First-principles data

PET-MAD-S 1.6 (machine-learned potential) predicts that beta-MoGe2 [I4/mmm] (-2.4% uniaxial strain along [100]) has an energy relative to the unstrained cell of 7.327 meV/atom and a uniaxial stress, positive in tension of -6.578 GPa.
DD-r2SCANH predicts that NiO₂F₂ [P-1, no. 2] (on the lattice of PdO2F2) has a calculated smallest direct gap of 2.324 eV and a largest spin moment on one atom of 1.588 μB.
HSE predicts that ordered Sc₀.₂₅In₀.₂₅Al₀.₅N [P2/m, no. 10] (at 4 GPa) has a calculated band gap of 3.1 eV.
r²SCAN predicts that NbN [I4₁md, no. 109] (-2.4% biaxial strain in the (001) plane) has an energy relative to the unstrained cell of 34.08 meV/atom and a mean in-plane stress, positive in tension of -21.46 GPa.
DFT-LDA gives Ga₂S₂Te [Cc, no. 9] a lowest optical phonon at the zone centre (negative if imaginary) of 51.27 cm⁻¹.
PET-MAD-S 1.6 (machine-learned potential) predicts that La₃Sn [Pm-3m, no. 221] has a volume of 32 Å³/atom. As measured, it has a volume of 33.65 Å³/atom (diffraction).
GGA-PBEsol predicts that NiAu4Cu2 [I4/mmm] has a bulk modulus of 159 GPa.
optB86b-vdW gives WMo₂SSe₅ [Cm, no. 8] a volume of 20 Å³/atom.
GGA-PBEsol predicts that CsTlCu2Br3Cl [P1] (-1.2% biaxial strain in the (001) plane) (remark: without LO-TO splitting) has a highest zone-center phonon frequency of 362 cm-1.
MS-PBEl gives CuBS₂ [I-42d, no. 122] (+3% biaxial strain in the (110) plane) a calculated smallest direct gap of 2.080 eV. In experiments on CuBS2 (I-42d), the optical gap is 3.61 eV (at an unstated temperature, by diffuse reflectance, on a powder).
r2SCAN+SOC gives BaCuAlSi₂ [I-4m2, no. 119] (-0.8% uniaxial strain along [001]) a volume of 20 Å³/atom.
HSE12+SOC gives ordered ZnS₀.₈₇₅Se₀.₁₂₅ [P3m1, no. 156] a calculated band gap of 3.0 eV.
OFR2 predicts that BaCaLa₂O₅ [Immm, no. 71] (remark: doubtful) has a hole mass (harmonic mean over directions) of 0.990 m_e.
GGA-PBEsol predicts that ordered K₁.₅Rb₀.₅GeAs₂ [Cm, no. 8] (-1% uniaxial strain along [100]) has an energy relative to the unstrained cell of 0.294 meV/atom and a uniaxial stress, positive in tension of -0.304 GPa.
r²SCAN predicts that ScTa₃Zr₂ [P-62m, no. 189] has a volume of 20 Å³/atom.
revTPSS predicts that AlNbO4 [P2/c] (remark: doubtful: it includes the strain energy of another functional's geometry) has a formation energy of -2.7 eV/atom.
N12 predicts that ordered Cd₀.₅Hg₀.₂₅Zn₀.₂₅Te [Pmm2, no. 25] has a bulk modulus of 40 GPa.
HSE06+D3(BJ) predicts that ordered Si₀.₅Ge₀.₅S₂ [I4₁/a, no. 88] (remark: without LO-TO splitting) has a highest zone-center phonon frequency of 614 cm-1.
PBEsol+D3(BJ) predicts that KAlGe [P-6m2] has a formation energy of -0.1 eV/atom.
DD-r2SCANH predicts that Cs₂KAt₃ [P-3m1, no. 164] (on the lattice of Rb2KAt3) has a calculated smallest direct gap of 5.444 eV.
HSE06+D3(BJ) gives Ta₃S₂ [I4/mmm, no. 139] (on the lattice of V3S2) (remark: doubtful: a control may not isolate what it is meant to, or may not be quite as described; without LO-TO splitting) a highest zone-center phonon frequency of 483 cm-1.
GGA-PBEsol predicts that TiMoSi₂C₄ [P3m1, no. 156] (at 4 GPa) (remark: without LO-TO splitting) has a highest zone-center phonon frequency of 778 cm-1.
B3PW91 predicts that CaMgO₂ [P4/nmm, no. 129] has a calculated band gap of 4.6 eV.
HISS gives Cd5Se4Te [R-3m] a calculated band gap of 0.0 eV. In the lab, CdSe0.8Te0.2 (alloy, P63mc) shows a band gap of 1.56 eV (film, optical absorption).